Simulation summary

At the r2SCAN level, Bi2PmLi3 in P-3m1 shows a formation energy from the elements of -0.84 eV atom⁻¹.
According to r2SCAN, ZnCuYCa in F-43m has a formation energy from the elements of -0.19 eV atom⁻¹.
According to r2SCAN, Zn2Ni2NbTi2 in R-3m has a formation energy from the elements of -0.21 eV atom⁻¹.
At the r2SCAN level, Ga4Pd3Ni in R3 shows a formation energy from the elements of -0.57 eV atom⁻¹.
At the r2SCAN level, Cu3Ga2 in C2/m shows a formation energy from the elements of -0.05 eV atom⁻¹.
According to r2SCAN, LaScPd5Si2 in P4/mmm has a formation energy from the elements of -0.84 eV atom⁻¹.
According to r2SCAN+U+rVV10, CrTl2Cl4 in I4/mmm has a formation energy from the elements of -1.24 eV atom⁻¹.
At the r2SCAN+rVV10 level, ScCs3As2 in Ibam shows a formation energy from the elements of -0.87 eV atom⁻¹.
According to r2SCAN, SnNbTiC in P-3m1 has a formation energy from the elements of -0.64 eV atom⁻¹.
At the r2SCAN level, MnRaH9 in P63/mmc shows a formation energy from the elements of -0.18 eV atom⁻¹.
According to r2SCAN, cubic potassium metatantalate has a formation energy from the elements of -2.93 eV atom⁻¹. Measurements on it find a formation enthalpy of -1408 kJ/mol (perovskite, powder, calorimetry).
According to r2SCAN, KTl2NpF8 in I-4m2 has a formation energy from the elements of -3.00 eV atom⁻¹.
According to r2SCAN, ZnCu6Pt in P4/mmm has a formation energy from the elements of -0.12 eV atom⁻¹.
At the r2SCAN+rVV10 level, SrLiIBr2 in P21/m shows a formation energy from the elements of -1.95 eV atom⁻¹.
At the r2SCAN level, Rh4ZrY3 in P4/mmm shows a formation energy from the elements of -0.87 eV atom⁻¹.
According to r2SCAN, Na2Ti(PO4)2 in P-3 has a formation energy from the elements of -2.65 eV atom⁻¹.
According to r2SCAN, Zn2TiSc in P4/mmm has a formation energy from the elements of -0.30 eV atom⁻¹.
According to r2SCAN, TiBiBO5 in C2/c has a formation energy from the elements of -2.40 eV atom⁻¹.
According to r2SCAN, FeLa2 in C2/m has a formation energy from the elements of 0.18 eV atom⁻¹.
According to r2SCAN+U+rVV10, MnCu2BaCl8 in C2/m has a formation energy from the elements of -1.42 eV atom⁻¹.
According to r2SCAN, strontium monofluorophosphate (SrPO3F) in P21/c has a formation energy from the elements of -3.11 eV atom⁻¹.
According to r2SCAN, RuLa2CaO6 in P21/c has a formation energy from the elements of -2.90 eV atom⁻¹.
According to r2SCAN, Ga2CaBa in P4/mmm has a formation energy from the elements of -0.44 eV atom⁻¹.
At the r2SCAN+rVV10 level, PbAg2SeS in I4cm shows a formation energy from the elements of -0.29 eV atom⁻¹.
According to r2SCAN, Ga3Sc3Si in Imm2 has a formation energy from the elements of -0.65 eV atom⁻¹.
At the r2SCAN level, Pa2CuRbS5 in I4/mcm shows a formation energy from the elements of -1.62 eV atom⁻¹.
At the r2SCAN+U+rVV10 level, TiNpI6 in P-31m shows a formation energy from the elements of -1.13 eV atom⁻¹.
At the r2SCAN+rVV10 level, EuTlCl3 in Cmcm shows a formation energy from the elements of -2.15 eV atom⁻¹.
At the r2SCAN level, Rb2(AsF6)F2 in C2/m shows a formation energy from the elements of -2.44 eV atom⁻¹.
At the r2SCAN+rVV10 level, CsK2AuO in P4/mmm shows a formation energy from the elements of -0.78 eV atom⁻¹.
At the r2SCAN level, RbUOsO6 in Imma shows a formation energy from the elements of -2.29 eV atom⁻¹.
At the r2SCAN level, Y2Ca in I4/mmm shows a formation energy from the elements of 0.10 eV atom⁻¹.